Calculated properties

cubic Cr₄PdAlS₈ [F4̄3m, #216] (parallel spins) was studied in LDA, where its net magnetization equals 0.78 μB per atom. cubic Cs₂CeI₆ [Fm3̄m, #225] was studied in PBEsol, where its arithmetic mean of the Voigt and Reuss shear moduli equals 4.95 GPa, its isotropic Young's modulus in the Voigt–Reuss–Hill (VRH) scheme equals 12.90 GPa, its C11 equals 15.64 GPa, its C12 equals 8.51 GPa and its C44 equals 6.16 GPa. Within HSE06, tetragonal Co₃GeTe₄ [I4̄2m, #121] is found to have a net magnetization of 1.12 μB per atom. Within MS1, orthorhombic FeCoNi [Pnma, #62] is found to have a density of states N(E) averaged over approximately E_F ± 0.4 eV of 0.798 states/eV per atom, a spin polarisation of the electronic states near the Fermi level of -59.84 % and a highest spin magnetic moment among all atomic sites of 2.736 μB. rhombohedral ordered Cd₀.₈₇₅Mg₀.₁₂₅Se₀.₁₂₅Te₀.₈₇₅ [R3m, #160] was studied in HSE06, where its computed smallest valence-to-conduction band gap at the same k-point equals 1.362 eV. Within PBEsol+SOC, hexagonal manganous sulfide [P6₃/mmc, #194] (remark: not the ground state) is found to have a net magnetization of 1.00 μB per atom. Within LDA, hcp elemental tantalum [P6₃/mmc, #194] is found to have a volume of 17.6 A^3/atom. When Ta (P-421m) is measured, the volume is 18.41 Å³/atom (diffraction). Within PBEsol, rhombohedral MnAgCu₂ [R3̄m, #166] (pressure: 10 GPa) is found to have a net magnetization of 0.00 μB per atom. trigonal Ga₂B₂N₃As [P3m1, #156] was studied in rev-vdW-DF2, where its R(589 nm) equals 64.17 %, its real part of the complex refractive index at 589 nm equals 0.890, its Im(ñ) at 589 nm equals 2.524, its real part of the complex refractive index at 193 nm equals 1.233 and its Im(ñ) at 193 nm equals 1.746. cubic LaHg₂Al [Fm3̄m, #225] was studied in PBEsol, where its longitudinal sound velocity v_l (polycrystalline) equals 2.820 km s⁻¹, its isotropic aggregate V_S equals 0.846 km s⁻¹ and its Debye temperature Θ_D from the average sound velocity equals 100.1 K. Within PBEsol, MoNb3CrN5 [Imm2] is found to have a volume of 10.0 A^3/atom. Within HISS, monoclinic C₄O₂S₄ [P2₁/c, #14] (pressure: 1.5 GPa) is found to have a computed energy gap of 3.80 eV. monoclinic ordered Rb₁.₅Na₀.₅AgBi [Pm, #6] was studied in PET-OMat-S (machine-learned potential), where its volume equals 38.7 A^3/atom. Within optPBE-vdW, rhombohedral ZnAlPSe [R3m, #160] is found to have an effective mass of electrons of 0.14 m_0. monoclinic Bi₂SSeTe [Pm, #6] was studied in LDA, where its computed energy gap equals 0.24 eV. CoAu4Cu3 [Pmmm] was studied in HSE06 (remark: doubtful: the cell isn't fully relaxed), where its net magnetization equals 0.28 μB per atom. monoclinic Cd₆S₄SeTe [Cm, #8] was studied in Stillinger-Weber (force field), where its lowest q = 0 optical phonon frequency ν_opt (minus sign if imaginary) equals 62.57 cm-1. RbYIn2Br6 [R3] was studied in LDA, where its computed smallest valence-to-conduction band gap at the same k-point equals 3.263 eV. Within EAM (force field), monoclinic Co₂AgNi₅ [P2, #3] (under biaxial strain of +1.5% in the (001) plane) is found to have a volume of 12.1 A^3/atom. Within mBEEF, cubic YMgAl₄ [F4̄3m, #216] is found to have an E_form of -0.27 eV atom⁻¹. cubic Ru₃Ge [Pm3̄m, #221] was studied in r²SCAN, where its K_0 equals 202 GPa. trigonal SnB₂O₃F₂ [P31m, #157] was studied in SevenNet-0 (machine-learned potential), where its arithmetic mean of the Voigt and Reuss shear moduli equals 31.35 GPa, its isotropic Young's modulus in the Voigt–Reuss–Hill (VRH) scheme equals 77.44 GPa, its C11 equals 171.4 GPa, its C12 equals 51.39 GPa, its C13 equals 14.55 GPa and its C33 equals 43.23 GPa. orthorhombic HfRuSi [Pnma, #62] was studied in r²SCAN, where its E_form equals -0.98 eV atom⁻¹. HfGeO4 [Cmmm] was studied in r²SCAN, where its hole effective mass m_h* harmonically averaged over directions equals 1.659 m_0.